[hybrid DFT (HSE06)] wurtz-stannite Cu2MgSiSe4, (010) biaxial strain, ε_∥ = +4.5%, ε_⊥ = 0: calculated E_gap = 1.76 eV
[DFT (PBEsol)] milotaite (PdSbSe): V/N = 21.0 Å³ per atom [experiment: volume 21.08 Å³/atom (diffraction)]
[DFT (PBEsol)] AuAl3O6 (space group No. 2), P = 4 GPa: V/N = 9.9 Å³ per atom
[DFT (r2SCAN)] akimotoite (magnesium metasilicate) (space group No. 148), -4.5% axial strain along [1-100] at fixed cross-section: calculated E_gap = 7.59 eV [experiment: unstrained MgSiO3 (enstatite, Pbca): band gap 8.8 eV (300 K, normal-incidence specular reflectance)]
[hybrid DFT (HSE06)] NiLi2Mn2O6 (space group R3): net magnetization = 0.18 μ_B/atom
[DFT (r2SCAN)] Mn2FeSn (space group P4/mmm), on the lattice of Mn2FeGe (remark: doubtful: it relaxed to a cell whose proportions differ from the given one's by over 8%): average DOS within approximately ±0.2 eV of the Fermi level = 0.379 states/eV per atom, avg. Fermi velocity v_F = 2.735 10⁵ m/s, spin polarisation in the vicinity of the Fermi level = -21.45 %, highest spin magnetic moment among all atomic sites = 3.013 Bohr magnetons
[DFT-LDA] C30H18 (space group No. 15), P = 4 GPa: calculated smallest valence-to-conduction band gap at the same k-point = 0.983 eV
[DFT (r2SCAN)] In3P2Sb (space group I4/mmm): average DOS within approximately ±0.2 eV of the Fermi level = 0.494 states/eV per atom
[HSE06+BSE] SiO2 (space group P6322), -3% uniaxial strain along [1-100], other dimensions held: E_b (lowest direct exciton) = 1.351 eV, real part of the complex refractive index at 589 nm with excitonic effects = 1.524 [experiment: unstrained SiO2 (amorphous, fused silica glass): refractive index 1.458 (at 589 nm); unstrained SiO2 (α-quartz, P3121): exciton binding energy 0.6 eV (single crystal, approximate, absorption edge minus first exciton peak)]
[DFT (PBEsol)] PtNiNb (space group No. 28) (remark: without LO-TO splitting): highest optical phonon frequency at Γ = 376 cm-1
[PET-OMat-S (machine-learned potential)] Mn5PtCoFe (space group No. 25): incompressibility = 79 GPa
[TPSSh] Sb4TeSe3I4 (space group P3m1): calculated smallest valence-to-conduction band gap at the same k-point = 1.652 eV
[MS-B86bl] MoPbF6 (space group No. 148): net magnetization = 0.25 μ_B/atom
[optPBE-vdW] Cr3K2CsTe6 (space group No. 12), (100)-layered antiferromagnetic order: highest spin magnetic moment among all atomic sites = 3.015 Bohr magnetons
[DFT (PBEsol)] Ga2ZnIr2Co2Mn (space group No. 99): calculated E_gap = 0.00 eV
[DFT (PBEsol)] Fe4CrV5 (space group No. 123) (remark: doubtful): incompressibility = 242 GPa
[DFT (PBEsol)] SnZrPb2O6 (space group No. 99): directional harmonic mean hole mass ⟨1/m_h*⟩⁻¹ = 0.995 m0
[DFT (r2SCAN)] HgBe3Te4 (space group No. 215): enthalpy of formation = -0.34 eV atom⁻¹
[PBEsol+DMFT] NiMnCoFe3 (space group No. 99), -0.8% (001) biaxial strain: largest paramagnetic-state d-shell local moment at long times = 2.333 Bohr magnetons, largest instantaneous d-shell moment m_inst = 2.630 Bohr magnetons
[vdW-DF-C09] Zr5MoCu2 (space group I4/mmm): average DOS within approximately ±0.2 eV of the Fermi level = 1.183 states/eV per atom
[PBEsol+DMFT] ZrMoVN3 (space group Imm2): largest paramagnetic-state d-shell local moment at long times = 0.218 Bohr magnetons, largest instantaneous d-shell moment m_inst = 1.716 Bohr magnetons, ratio of the quasiparticle effective mass to the band mass = 1.169
[PET-OMAD-S (machine-learned potential)] NaYSrSe3 (space group No. 63) (remark: without LO-TO splitting): highest optical phonon frequency at Γ = 277 cm-1
[MEAM (force field)] Co6Mn (space group No. 12): lowest q = 0 optical phonon frequency ν_opt (minus sign if imaginary) = 126.1 cm-1
[PET-OMat-S (machine-learned potential)] VMo2HfO8 (space group No. 21) (remark: not the ground state; without LO-TO splitting): highest optical phonon frequency at Γ = 751 cm-1